Ga₆As₅Sb (R3), silicon dopant on an arsenic site (site 3 of 3), Si doping level: 10% by r²SCAN -> lattice constant a 6.983 Å, lattice constant c 20.12 Å, mean distance from the doped site to its 4 nearest neighbours 2.397 Å, change in volume per atom -0.439 %
W2MoSi6 (C2/m) by r²SCAN -> lattice constant a 8.443 Å, lattice constant b 3.206 Å, lattice constant c 9.632 Å, density 8.706 g/cm³, mean distance to the nearest neighbour 2.587 Å, β of the conventional cell 112.3 °
Ga₃Al₃N₃As₂P (P31m) by r²SCAN -> lattice constant a 6.169 Å, lattice constant c 5.896 Å
Tl₃AsSe₃ (R3m) by r²SCAN -> lattice constant a 10.06 Å, lattice constant c 7.215 Å [experiment: a = 9.8, c = 7.08 Å]
Si₃CGe₂ (P3m1) by GGA-PBEsol -> lattice constant a 3.629 Å, lattice constant c 9.083 Å
Cd₂Hg₂ZnTe₅ (Cm), aluminum dopant on a cadmium site (site 2 of 2), substituted fraction x = 1/6 by GGA-PBEsol -> lattice constant a 7.920 Å, lattice constant b 4.564 Å, lattice constant c 18.50 Å, mean distance from the doped site to its 4 nearest neighbours 2.662 Å, change in volume per atom -0.124 %
In4Ga2Se5S (Cm) by PBE+D3(BJ) -> lattice constant a 20.35 Å, lattice constant b 3.908 Å, lattice constant c 8.434 Å, density 5.265 g/cm³, mean distance to the nearest neighbour 2.529 Å, β of the conventional cell 105.3 °
Nb₂WMo₂ (R3̄m) by GGA-PBEsol -> lattice constant a 4.504 Å, lattice constant c 13.79 Å, density 11.54 g/cm³, mean distance to the nearest neighbour 2.734 Å, shortest distance between two atoms 2.722 Å
PdSe₂ (Pa3̄) by GGA-PBE -> lattice constant a 6.268 Å, density 7.132 g/cm³, mean distance to the nearest neighbour 2.502 Å, shortest distance between two atoms 2.439 Å [experiment: PdSe2 (distorted pyrite-type orthorhombic, Pbca): density 6.77 g/cm³]
ordered Mg₀.₅Zn₀.₅O (P3m1) by GGA-PBEsol -> lattice constant a 3.228 Å, lattice constant c 15.77 Å
BC2N (Pmm2) by GGA-PBEsol -> lattice constant a 2.525 Å, lattice constant b 2.551 Å, lattice constant c 3.627 Å
PtCuAsS₂ (Cmc2₁) by GGA-PBEsol -> lattice constant a 3.759 Å, lattice constant b 15.64 Å, lattice constant c 5.831 Å [experiment: a = 3.756, b = 15.876, c = 5.852 Å (diffraction, on the paper's own axes)]
SbVSe₄ (P6̄m2), tin dopant on a vanadium site, biaxially strained by +2% in the ordered crystal's own (0001) plane, 1 out of 4 by rev-vdW-DF2 -> lattice constant a 3.538 Å, lattice constant c 13.05 Å, mean distance from the doped site to its 6 nearest neighbours 2.751 Å, change in volume per atom 0.618 %
CoCuAl₂ (Cmmm), lithium dopant on a copper site (next to 6 Al and 4 Co), substituted fraction x = 1/9 by DFT-LDA -> lattice constant a 4.921 Å, lattice constant b 8.387 Å, lattice constant c 7.942 Å, mean distance from the doped site to its 10 nearest neighbours 2.430 Å, change in volume per atom 0.076 %
Mg3Zn2O5 (C2/m), In substituting for Zn, 1 in 6 by DFT-LDA -> lattice constant a 9.958 Å, lattice constant b 2.999 Å, lattice constant c 7.363 Å, mean distance from the doped site to its 6 nearest neighbours 2.195 Å, change in volume per atom 4.233 %
NbWO₄ (Cm) by PBE+D3(BJ) -> lattice constant a 9.973 Å, lattice constant b 2.890 Å, lattice constant c 5.028 Å, density 7.928 g/cm³, mean distance to the nearest neighbour 2.034 Å, β of the conventional cell 99.90 °
LaSb2As3 (Amm2), Sn substituting for As (next to 6 Sb), under +1.5% of biaxial strain in the (10-10) plane (on the ordered crystal's own axes), 16.7% Sn by GGA-PBE -> lattice constant a 10.87 Å, lattice constant b 4.231 Å, lattice constant c 7.232 Å, mean distance from the doped site to its 6 nearest neighbours 3.060 Å, change in volume per atom 1.727 %
Al4P2AsSb (Pm), Si substituting for P (site 2 of 2), 25% Si by GGA-PBE -> lattice constant a 7.122 Å, lattice constant b 4.029 Å, lattice constant c 7.165 Å, mean distance from the doped site to its 4 nearest neighbours 2.447 Å, change in volume per atom 1.132 %
Fe2Co4InAl (R-3m), Cr substituting for Fe, 25% Cr by GGA-PBEsol -> lattice constant a 4.060 Å, lattice constant c 20.10 Å, mean distance from the doped site to its 14 nearest neighbours 2.661 Å, change in volume per atom 0.082 %
face-centered cubic Pt by GGA-PBEsol -> lattice constant a 3.917 Å, density 21.57 g/cm³, mean distance to the nearest neighbour 2.769 Å, mean distance from Pt to its 12 nearest neighbours 2.769 Å [experiment: a = 3.923 Å (face-centered cubic), density 21.4 g/cm³ (fcc, 293 K)]
ordered Si₀.₅Ge₀.₅ (P2₁) by r²SCAN -> lattice constant a 11.10 Å, lattice constant b 5.550 Å, lattice constant c 11.10 Å, β of the conventional cell 90.01 °
HgS (P63mc) by GGA-PBE -> lattice constant a 4.238 Å, lattice constant c 20.76 Å
ordered Zr₀.₅Ti₀.₅N (P6̄m2), hafnium dopant on a titanium site, Hf doping level: 25% by GGA-PBEsol -> lattice constant a 3.072 Å, lattice constant c 5.303 Å, mean distance from the doped site to its 6 nearest neighbours 2.206 Å, change in volume per atom 2.663 %
MgZnSn₂O₆ (R3) by GGA-PBE -> lattice constant a 5.351 Å, lattice constant c 14.30 Å, density 5.944 g/cm³, mean distance to the nearest neighbour 2.060 Å, mean distance from Sn to its 6 nearest neighbours 2.109 Å
SnSi2Ge3 (P3m1) by GGA-PBEsol -> lattice constant a 4.055 Å, lattice constant c 9.969 Å
ordered Ga₀.₅Al₀.₅N (P3m1), oxygen dopant on a nitrogen site (next to 3 Al and 1 Ga), substituted fraction x = 1/18 by GGA-PBEsol -> lattice constant a 3.149 Å, lattice constant c 5.145 Å, mean distance from the doped site to its 4 nearest neighbours 2.004 Å, change in volume per atom 1.160 %
Ti₂Pt₂GeSi (R3m) by GGA-PBEsol -> lattice constant a 4.155 Å, lattice constant c 20.38 Å
CsCl-type RuTi by GGA-PBE -> lattice constant a 3.080 Å, density 8.467 g/cm³, mean distance to the nearest neighbour 2.667 Å, shortest distance between two atoms 2.667 Å [experiment: a = 3.067 Å (B2)]
MgNi₄S₈ (R3̄m), tin dopant on a nickel site (site 2 of 2), substituted fraction x = 1/8 by GGA-PBE -> lattice constant a 6.886 Å, lattice constant c 18.28 Å, mean distance from the doped site to its 6 nearest neighbours 2.537 Å, change in volume per atom 5.910 %
LiIn3 (Pm-3m), Zn substituting for In, 1 in 24 by r²SCAN -> lattice constant a 4.482 Å, mean distance from the doped site to its 12 nearest neighbours 3.097 Å, change in volume per atom -1.930 %
ZrMoN₂ (P6̄m2), oxygen dopant on a nitrogen site, substituted fraction x = 1/18 by GGA-PBEsol -> lattice constant a 3.011 Å, lattice constant c 5.509 Å, mean distance from the doped site to its 7 nearest neighbours 2.398 Å, change in volume per atom 0.901 %
WMo (Cmmm) by GGA-PBEsol -> lattice constant a 3.138 Å, lattice constant b 4.444 Å, lattice constant c 4.444 Å